DFT results

PdNi [C2/m, no. 12] | PBE+rVV10L | near-Fermi-level density of states (DOS, window half-width ≈ 0.4 eV): 1.427 states/eV per atom | spin polarization near the Fermi level: -59.22 % | largest local magnetic moment (spin contribution): 0.787 μB
PtCuAl4 [R-3m, no. 166], neutral copper self-interstitial (Cu_i), 24-atom supercell, elemental reference states | AM05 (remark: doubtful: it includes the strain energy of another functional's geometry) | energy of formation: -0.4 eV
Mg3ZnS4 [P-6m2], Li substituting for Zn, 1 in 4 | PBEsol (remark: doubtful: the moment doesn't fit the electron count, so bands are partly filled on this k-mesh) | M_tot per cell: 0.541 μB | largest local magnetic moment (spin contribution): 0.025 μB
HfWO4 [Pmn21], (100) surface, 7.6 Å film | LDA | work function φ: 3.0 eV
InScS3 [P63/mmc], neutral In interstitial, 30-atom cell, from the pure elements | PBE (remark: doubtful) | energy of formation: 1.0 eV
CuAu-type In0.5Ga0.5P | SCAN | calculated band gap: 1.3 eV [expt.: In0.5Ga0.5P (phase not stated): band gap 1.86 eV (lattice-matched to GaAs; varies with ordering)]
BaNCSCl [P21/m] | PBEsol | calculated band gap: 3.9 eV
Cd3Se2Te [P21], S substituting for Se (site 1 of 2), 1 in 8 | LDA (remark: doubtful: it includes the strain energy of another functional's geometry) | substitutional energy: -0.3 eV
CdHg2Te3, thin (010)-oriented layer, thickness ≈ 14 Å, indexed as {110} in the underlying cubic cell, S substituted for the outermost Te | HSE06 | VBM depth below vacuum: 5.7 eV
ordered Ge0.5Si0.5O2 [C2221, no. 20], (110) facet, slab thickness = 15.0 Å | PBEsol | mean distance to the closest neighbouring atom: 1.646 angstrom | distance between the top and bottom atomic planes of the slab: 13.89 angstrom | separation of the closest pair of atoms: 1.604 angstrom
ordered InP0.5As0.5 [R3m, no. 160], lead incorporated on the indium sublattice (Pb_In) (next to 3 As and 1 P), biaxially strained by +3% in the (0001) plane ({111} in cubic notation), substituted fraction 1/14 | r2SCAN | calculated highest occupied to lowest unoccupied eigenvalue gap: 0.000 eV
ZnGeHfSnO6 [R3, no. 146] | r2SCAN (remark: doubtful: it includes the strain energy of another functional's geometry) | formation energy per atom: -2.1 eV atom⁻¹
CuAl3 [Pm-3m, no. 221] | PBEsol | mean atomic volume: 15 Å³ per atom
rhombohedral chromium(III) chloride | HSE06 | calculated band gap: 3.6 eV [expt.: optical gap 1.76 eV (single crystal, low-temperature absorbance)]
MgTaN2, thin (110)-oriented layer, thickness ≈ 9 Å, indexed as {100} in the underlying cubic cell, Cd substituted for the outermost Mg | PBEsol | work function φ: 2.8 eV
ordered CdS0.5Se0.5 [P4/mmm, no. 123], (110) facet, slab thickness = 13.8 Å | r²SCAN+rVV10 | CBM depth below vacuum: 5.1 eV
ordered Sc0.75In0.25N [I4/mmm, no. 139] | PBEsol0 | calculated largest energy gap near the Fermi level: 2.249 eV | calculated highest occupied to lowest unoccupied eigenvalue gap: 2.249 eV
TiGeO4 [Cmmm, no. 65], nitrogen incorporated on the oxygen sublattice (N_O) (next to 2 Ge and 1 Ti), with 25% nitrogen | r2SCAN | M_tot per cell: 1 μB
ordered Hf0.75Zr0.25S1.25Se0.75 [Cm, no. 8] | r²SCAN+D3(BJ) | mean atomic volume: 24 Å³ per atom
berndtite (tin disulfide) [P-3m1, no. 164], two-dimensional structure, 3 layers thick | LDA | CBM depth below vacuum: 5.5 eV [expt.: SnS2 (P-3m1): electron affinity 4.2 eV]
AuGaAl [I-4m2, no. 119], at a (001) biaxial strain of +4.5% | PBEsol | unit cell dimension a: 4.450 angstrom
aluminum antimonide [P3m1, no. 156], neutral missing antimony atom (v_Sb), 36-atom simulation cell, +1% equibiaxial strain parallel to (0001) | PBE+D3 (remark: doubtful) | M_tot per cell: 0.232 μB | largest local magnetic moment (spin contribution): 0.052 μB
Ba4Sn2TiNbO12 [I4/mmm, no. 139] | SevenNet-l3i5 (machine-learned potential) | compression modulus: 129 GPa
ilmenite-type magnesium metagermanate, (11-20) facet, slab thickness = 9.9 Å | PBE0@PBE | calculated band gap: 5.1 eV [expt.: bulk MgGeO3 (Pbca): optical gap 5.68 eV (polycrystal, 295 K, diffuse reflectance)]